Within DFT (r2SCAN), trigonal BaSr2S3 (#164) is found to have a density of 3.852 g/cm³, a mean distance to the nearest neighbour of 3.066 Å, a lattice constant a of 4.359 Å, a lattice constant c of 10.71 Å and a mean distance from the S site to its 6 nearest neighbours of 3.086 Å.

triclinic C2ClNO (#2) was studied in PET-OMAD-S+D3(BJ) (machine-learned potential), where its volume equals 17 Å³ per atom.

trigonal MgAgCl3 (#162) was studied in hybrid DFT (HSE06), where its calculated smallest direct gap equals 4.700 eV.

orthorhombic Ti3Ir2ZnGa2Al (#38) was studied in DFT (PBEsol) (remark: without LO-TO splitting), where its highest zone-center phonon equals 346 cm⁻¹.

Within r2SCANh, MgHfN2 (R-3m) (on the lattice of MgTiN2) is found to have a calculated smallest direct gap of 3.001 eV.

Within DFT (r2SCAN), cubic YAl (#221) is found to have a volume of 23 Å³ per atom.

Within DFT (r2SCAN), In2TaNbO8 (P2) (+0.75% biaxial strain in the (010) plane) is found to have a lowest optical phonon at the zone centre (negative if imaginary) of 113.2 cm⁻¹, a mean electronic relative permittivity of 4.683 and a long-wavelength refractive index (mean over directions) of 2.164.

Experiment gives GeO2 (P42/mnm) an electronic permittivity of 4.1 (in the basal plane). Experiment gives GeO2 (hexagonal, P3121) a size of the birefringence of 0.04. Experiment gives GeO2 (phase not stated) a refractive index of 2.016 (at 589 nm, 6-coordinate polymorph). alpha-cristobalite GeO2 (P41212) was studied in r2SCAN+D3(BJ)-ATM, where its lowest optical phonon at the zone centre (negative if imaginary) equals 73.33 cm⁻¹, its mean electronic relative permittivity equals 2.824, its long-wavelength refractive index (mean over directions) equals 1.680 and its birefringence (extraordinary less ordinary index) equals -0.006.